DFT results

| compound | symmetry | case | method | remark | result |
|---|---|---|---|---|---|
| monoclinic ordered Mg$_{0.5}$Zn$_{0.5}$SiN$_2$ | P2$_1$, no. 4 | - | hybrid DFT (HSE06) | - | net spin moment 0.00 μ_B/atom |
| triclinic Si$_5$As$_6$O$_{25}$ | P$\bar{1}$, no. 2 | - | DFT (r2SCAN) | - | rigidity modulus 53 GPa; modulus of elasticity in tension 129 GPa |
| rhombohedral Ca$_3$CdZnAs$_2$S$_2$ | R$\bar{3}$m, no. 166 | - | DD-RSH-CAM with spin-orbit coupling | - | calculated band gap 1.74 eV |
| cubic NaMg$_6$GaS$_8$ | Fm$\bar{3}$m, no. 225 | - | DFT (r2SCAN) | - | K$_0$ 76 GPa |
| monoclinic Cu$_2$CdSnSe$_3$S | Cm, no. 8 | - | the study of doping limits (r²SCAN, against HSE06's band edges) | - | n-type dopability limit below the conduction-band minimum (CBM) 0.05 eV; p-type pinning level E$_{pin}$ − E$_{VBM}$ 0.13 eV |
| tetragonal lithium calcium germanate (Li$_2$CaGeO$_4$) | I$\bar{4}$2m, no. 121 | - | a hybrid's calculation of manganese's light (HSE06 ΔSCF on r²SCAN+U's structure, scaled to measurement) | - | E$_{em}$(Mn²⁺) 2.32 eV |
| hexagonal Rb$_2$B$_3$C$_{13}$ | P6/mmm, no. 191 | - | DFT (r2SCAN) | - | net spin moment 0.00 μ_B/atom |
| monoclinic scandium monosilicate (Sc$_2$SiO$_5$) | C2/c, no. 15 | - | hybrid DFT (HSE06) | - | enthalpy of formation -3.46 eV/atom |
| tetragonal ordered Sn$_{0.2}$Ge$_{0.4}$Si$_{0.4}$ | I$\bar{4}$, no. 82 | - | hybrid DFT (HSE06) | - | calculated min. direct gap 1.77 eV; calculated band gap with SOC 0.96 eV |
| orthorhombic Tb$_2$Ni$_2$Al | Immm, no. 71 | interstitial H | DFT (r2SCAN) | 4f moments left out | E$_{bind}$ (single H interstitial) 0.43 eV; relaxation volume of one H interstitial 3.9 Å3; total magnetic moment of the cell with one extra H atom relative to the pristine cell 0.00 Bohr magnetons |
| rhombohedral ordered Ga$_{0.5}$Al$_{0.5}$Te | R3m, no. 160 | - | DFT (r2SCAN) | - | calculated band gap 1.32 eV |
| Rb2CuTaTe4 | Fddd, #70 | - | r²SCAN+rVV10 | - | calculated band gap 1.10 eV |
| tetragonal Mg$_2$Ir$_5$BeB$_2$ | P4/mbm, no. 127 | (210) face | DFT (r2SCAN) | - | γ$_{surf}$ 2.27 J/m2 |
| tetragonal SrCaBe(SO$_4$)F$_4$ | I$\bar{4}$m2, no. 119 | - | r²SCAN+rVV10 | - | net spin moment 0.00 μ_B/atom |
| Zn2Hf5O12 | P-1 | - | PBE0 | - | mean atomic volume 11.6 Å³/atom |
| Mo2ReSi | P42/mmc | - | vdW-DF-cx | - | net spin moment 0.00 μ_B/atom |
| orthorhombic ordered Hg$_{0.25}$Zn$_{0.75}$Te | Pmc2$_1$, no. 26 | - | r²SCAN+rVV10 | - | K$_0$ 49 GPa |
| tetragonal Sc$_4$In$_2$O | I4/mmm, no. 139 | - | DFT (r2SCAN) | - | net spin moment 0.00 μ_B/atom |
| tetragonal lithium aluminum ditelluride (LiAlTe$_2$) | I$\bar{4}$2d, no. 122 | start: r²SCAN | GW (G₀W₀@r²SCAN) | - | calculated band gap 3.62 eV |
| orthorhombic strontium scandate (SrSc$_2$O$_4$) | Cmcm, no. 63 | N-on-O substitution | the study of a defect (r²SCAN, against HSE06's band edges) | - | defect formation energy for a midgap Fermi level, minimized over the allowed atomic chemical potentials 1.49 eV |
| orthorhombic Ti$_{15}$WO$_{32}$ | Fmmm, no. 69 | spin-paired calculation | r²SCANh | - | enthalpy of formation -3.26 eV/atom |
| monoclinic K$_3$Er$_2$(PO$_4$)$_3$ | C2/c, no. 15 | - | DFT (r2SCAN) | - | hole self-trapping energy 0.99 eV; position of the hole polaron level relative to the valence band edge 2.55 eV |
| trigonal MoIr$_2$Pt$_6$ | P$\bar{3}$1m, no. 162 | (2$\bar{1}$$\bar{1}$1) face | DFT (r2SCAN) | - | γ$_{surf}$ 1.86 J/m2 |
| orthorhombic CuInHfS$_3$ | Cmcm, no. 63 | - | r²SCAN+rVV10 | - | mean atomic volume 20.4 Å³/atom |